## tetragonal ZnPt3Zr2 in P4/mmm, tetragonal
DFT-r2SCAN results
volume per atom: 17.3 Å3/atom

## Pt7Pb in I4/mmm
DFT-r2SCAN results
volume per atom: 16.2 Å3/atom

## tetragonal Cr2CuTeS2Cl in P41, tetragonal
DFT-r2SCAN results
volume per atom: 20.1 Å3/atom

## chalcopyrite NaPN2 in I-42d
r2SCAN+rVV10 results
volume per atom: 10.7 Å3/atom
experiment: volume 10.78 Å³/atom (diffraction)

## rhombohedral BiKO3 in R-3, rhombohedral
DFT-PBE results
volume per atom: 17.9 Å3/atom

## tetragonal RhZr2H2 in I4/mmm, tetragonal
DFT-r2SCAN results
volume per atom: 12.6 Å3/atom

## rhombohedral NbInPb2O6 in R3, rhombohedral
DFT-r2SCAN results
volume per atom: 13.9 Å3/atom

## orthorhombic Ni3Ca2B6 in Cmmm, orthorhombic
DFT-PBE results
volume per atom: 10.6 Å3/atom

## monoclinic AuCuCs2S2 in C2/m, monoclinic
r2SCAN+rVV10 results
volume per atom: 31.2 Å3/atom

## tetragonal AlBe2F7 in I4/mmm, tetragonal
DFT-r2SCAN results
volume per atom: 15.6 Å3/atom

## hexagonal Ir2RuB2 in P63/mmc, hexagonal
DFT-r2SCAN results
volume per atom: 11.2 Å3/atom

## rhombohedral AlBa2Si3 in R32, rhombohedral
DFT-r2SCAN results
volume per atom: 26.7 Å3/atom